FeSi2 in Fm-3m by HSE -> density of states N(E) averaged over approximately E$_F$ ± 0.2 eV 0.604 states/eV per atom, mean carrier speed at the Fermi energy 6.774 10⁵ m/s
HgMgPdZr in F$\bar{4}$3m, no. 216 by r²SCAN -> density of states N(E) averaged over approximately E$_F$ ± 0.2 eV 0.505 states/eV per atom, mean carrier speed at the Fermi energy 5.398 10⁵ m/s, Voigt–Reuss–Hill shear modulus 31.93 GPa, E$_{Hill}$ 87.63 GPa, stiffness matrix element C11 137.8 GPa, stiffness matrix element C12 102.3 GPa
body-centered cubic Ag, +1.2% strain applied along the [001] axis by GGA-PBEsol -> density of states N(E) averaged over approximately E$_F$ ± 0.2 eV 0.278 states/eV per atom, mean carrier speed at the Fermi energy 13.78 10⁵ m/s, strain-induced change in total energy -1.392 meV per atom, tension-positive uniaxial stress -1.397 GPa
CoNi$_3$ in I4/mmm, no. 139, lattice parameters set to PtNi$_3$ values by optB88-vdW -> density of states N(E) averaged over approximately E$_F$ ± 0.2 eV 1.598 states/eV per atom, near-E$_F$ spin polarization -79.51 %, largest local spin magnetic moment μ$_{spin}$ 1.776 μ_B; vs experiment: unstrained CoNi3 (alloy, Fm-3m): ordered moment 1.9 μB (for Co, neutron diffuse scattering)
PdSi in Pm$\bar{3}$m, no. 221, at 3 gigapascals by OFR2 -> density of states N(E) averaged over approximately E$_F$ ± 0.2 eV 0.321 states/eV per atom, mean carrier speed at the Fermi energy 9.563 10⁵ m/s, enthalpy with the Pnma phase taken as zero 310.2 meV per atom
Hf2Ir3Ni3 in Pmmm, +1.5% biaxial strain in the (010) plane, other dimensions held by r²SCAN -> density of states N(E) averaged over approximately E$_F$ ± 0.2 eV 0.843 states/eV per atom, strain-induced change in total energy 10.10 meV per atom, average of the two in-plane principal stresses (tension taken as positive) 7.549 GPa
Sr3Zn in P4/mmm, +3% biaxial strain in the (001) plane, other dimensions held by vdW-DF2 -> density of states N(E) averaged over approximately E$_F$ ± 0.2 eV 1.029 states/eV per atom, mean carrier speed at the Fermi energy 3.106 10⁵ m/s, strain-induced change in total energy 7.824 meV per atom, average of the two in-plane principal stresses (tension taken as positive) 0.946 GPa
CuPd$_2$Sn in Fm$\bar{3}$m, no. 225 by LDA -> density of states N(E) averaged over approximately E$_F$ ± 0.2 eV 0.372 states/eV per atom, mean carrier speed at the Fermi energy 9.372 10⁵ m/s
CoNiSb$_2$Zr$_2$ in P$\bar{4}$m2, no. 115, lattice parameters set to Zr$_2$CoNiBi$_2$ values by optB88-vdW -> density of states N(E) averaged over approximately E$_F$ ± 0.2 eV 0.505 states/eV per atom
CuF$_5$Hg in C2/m, no. 12 by SCAN+rVV10 -> density of states N(E) averaged over approximately E$_F$ ± 0.2 eV 0.206 states/eV per atom, near-E$_F$ spin polarization 28.80 %, largest local spin magnetic moment μ$_{spin}$ 1.161 μ_B
Cu$_4$NbRu$_2$Ta in Pmm2, no. 25, -1% strain applied along the [001] axis by r²SCAN -> density of states N(E) averaged over approximately E$_F$ ± 0.2 eV 0.638 states/eV per atom, strain-induced change in total energy 0.464 meV per atom, tension-positive uniaxial stress -1.201 GPa
AsS$_4$Sc$_4$ in C2/m, no. 12 by TPSS -> density of states N(E) averaged over approximately E$_F$ ± 0.2 eV 0.259 states/eV per atom
AsLa$_4$PTe$_2$ in Pmm2, no. 25, under biaxial strain of -2% in the (001) plane by HSE -> density of states N(E) averaged over approximately E$_F$ ± 0.2 eV 0.264 states/eV per atom, strain-induced change in total energy 10.13 meV per atom, average of the two in-plane principal stresses (tension taken as positive) -2.667 GPa
AuIrZr$_2$ in Pmc2$_1$, no. 26, lattice parameters set to Zr$_2$NiAu values by HSE -> density of states N(E) averaged over approximately E$_F$ ± 0.2 eV 0.446 states/eV per atom
Ga$_3$Na$_3$Se$_4$Te$_2$, sheet by PBEsol+D3(BJ) -> density of states N(E) averaged over approximately E$_F$ ± 0.2 eV 0.316 states/eV per atom
PtRu$_2$ in P$\bar{3}$m1, no. 164, at 20 gigapascals by GGA-PBEsol -> density of states N(E) averaged over approximately E$_F$ ± 0.2 eV 1.152 states/eV per atom, near-E$_F$ spin polarization -6.64 %, largest local spin magnetic moment μ$_{spin}$ 1.134 μ_B
SSc$_2$Y in R$\bar{3}$m, no. 166 by r2SCAN+SOC -> density of states N(E) averaged over approximately E$_F$ ± 0.2 eV 1.199 states/eV per atom
BaCaO6RuSr in F-43m by r2SCAN+rVV10 (remark: not the ground state) -> density of states N(E) averaged over approximately E$_F$ ± 0.2 eV 0.434 states/eV per atom, near-E$_F$ spin polarization 100 %, largest local spin magnetic moment μ$_{spin}$ 1.201 μ_B
Hf6CSb in R-3 by GGA-PBEsol -> density of states N(E) averaged over approximately E$_F$ ± 0.2 eV 0.524 states/eV per atom
MoO$_2$PSr in P4/mmm, no. 123, at 4 gigapascals by HSE -> density of states N(E) averaged over approximately E$_F$ ± 0.2 eV 0.193 states/eV per atom
MgIrF6 in R-3 by LDA -> density of states N(E) averaged over approximately E$_F$ ± 0.2 eV 0.880 states/eV per atom, near-E$_F$ spin polarization -87.57 %
Cu$_3$Fe in I4/mmm, no. 139, lattice parameters set to FeIr$_3$ values by HSE -> density of states N(E) averaged over approximately E$_F$ ± 0.2 eV 0.228 states/eV per atom, near-E$_F$ spin polarization 7.87 %, largest local spin magnetic moment μ$_{spin}$ 3.564 μ_B
Al$_3$Np in Pm$\bar{3}$m, no. 221, +3% strain applied along the [110] axis by LDA (VWN) (remark: not the ground state) -> density of states N(E) averaged over approximately E$_F$ ± 0.2 eV 2.000 states/eV per atom, mean carrier speed at the Fermi energy 1.157 10⁵ m/s, near-E$_F$ spin polarization 73.86 %, largest local spin magnetic moment μ$_{spin}$ 3.346 μ_B; vs experiment: unstrained Al3Np (Pm-3m): ordered moment 1.3 μB (polycrystal, for Np, neutron diffraction and 237Np Mössbauer spectroscopy)
LiNi$_5$ in R32, no. 155 by LAK -> density of states N(E) averaged over approximately E$_F$ ± 0.2 eV 0.855 states/eV per atom, near-E$_F$ spin polarization -71.32 %, largest local spin magnetic moment μ$_{spin}$ 0.769 μ_B
AgAlGaPd$_5$ in I4mm, no. 107 by MS0 -> density of states N(E) averaged over approximately E$_F$ ± 0.2 eV 0.363 states/eV per atom
IrSn$_2$ in Fm$\bar{3}$m, no. 225, under biaxial strain of +1.5% in the (110) plane by MS1 -> density of states N(E) averaged over approximately E$_F$ ± 0.2 eV 0.416 states/eV per atom, mean carrier speed at the Fermi energy 7.588 10⁵ m/s, strain-induced change in total energy 4.654 meV per atom, average of the two in-plane principal stresses (tension taken as positive) 2.621 GPa
AuNi$_2$Zn in P4/mmm, no. 123, at 5 gigapascals by HISS (remark: doubtful: the cell isn't fully relaxed) -> density of states N(E) averaged over approximately E$_F$ ± 0.2 eV 0.250 states/eV per atom, near-E$_F$ spin polarization -12.21 %, largest local spin magnetic moment μ$_{spin}$ 0.996 μ_B
BaMoSe$_3$ in Pm$\bar{3}$m, no. 221 by r2SCAN+SOC -> density of states N(E) averaged over approximately E$_F$ ± 0.2 eV 0.655 states/eV per atom
Al$_4$Mo$_2$Pt$_2$Ta in C222, no. 21, at 4 gigapascals by HSE12s+SOC -> density of states N(E) averaged over approximately E$_F$ ± 0.2 eV 0.578 states/eV per atom
Al$_2$As$_3$Ga$_2$N in Cm, no. 8, lattice parameters set to Ga$_2$Al$_2$NP$_3$ values by GGA-PBEsol -> density of states N(E) averaged over approximately E$_F$ ± 0.2 eV 0.049 states/eV per atom
YCoIn5 in P4/mmm, +2.4% uniaxial strain along [001], other dimensions held by GGA-PBEsol -> density of states N(E) averaged over approximately E$_F$ ± 0.2 eV 0.367 states/eV per atom, strain-induced change in total energy 4.997 meV per atom, tension-positive uniaxial stress 3.028 GPa
Se$_3$Te$_3$TiZr$_2$ in P3m1, no. 156 by HSE -> density of states N(E) averaged over approximately E$_F$ ± 0.2 eV 0.155 states/eV per atom